Benchmark for C2H4O2N2 (P21/c)

Volume
- calculated, PET-OMAD-S+D3(BJ) (machine-learned potential): 8.422 Å³/atom
- calculated, HSE06+D3: 8.834 Å³/atom
- calculated, r2SCAN+D3(BJ): 8.675 Å³/atom
- calculated, CHGNet 0.3.0+D3(BJ) (machine-learned potential): 9.129 Å³/atom
- calculated, MACE-MPA-0+D3(BJ) (machine-learned potential): 9.804 Å³/atom
- calculated, rVV10: 8.813 Å³/atom
- calculated, r2SCAN+rVV10: 8.55 Å³/atom
- expt.: 8.97 Å³/atom (100 K, diffraction)
- expt.: 9.30 Å³/atom (diffraction)

Formation energy
- calculated, rVV10: -0.478 eV/atom
- calculated, MACE-MPA-0+D3(BJ) (machine-learned potential): -0.58 eV/atom
- calculated, r2SCAN+D3(BJ): -0.468 eV/atom
- calculated, r2SCAN+rVV10: -0.456 eV/atom
- expt.: -331 kJ/mol, or -0.3431 eV/atom (formation enthalpy, from enthalpy of combustion)